{"compound": "foordite tin niobate", "system": "on the r2SCAN structure", "method": "r2SCAN0", "theoretical band-gap energy [eV]": 3.37, "experimental value": "band gap 2.3 eV"}
{"compound": "zincblende copper monochloride", "space_group": "F-43m", "method": "r2SCANh", "theoretical band-gap energy [eV]": 1.90, "experimental value": "band gap 3.4 eV (4 K)"}
{"compound": "orthorhombic Ga1 Gd4 S9 Sb1", "space_group": "Aea2", "method": "LDA", "theoretical band-gap energy [eV]": 1.58, "experimental value": "band gap 2.41 eV (orthorhombic)"}
{"compound": "wurtz-stannite AgCd2GaS4", "system": "on the r2SCAN structure", "method": "r2SCAN's gap plus its shift to 300 K, by r2SCAN's harmonic phonons, and in part a learned potential's expansion of a structure that it relaxed and DFT didn't", "theoretical band-gap energy [eV]": 1.40, "experimental value": "band gap 2.28 eV (single crystal, 297 K, optical absorption edge)"}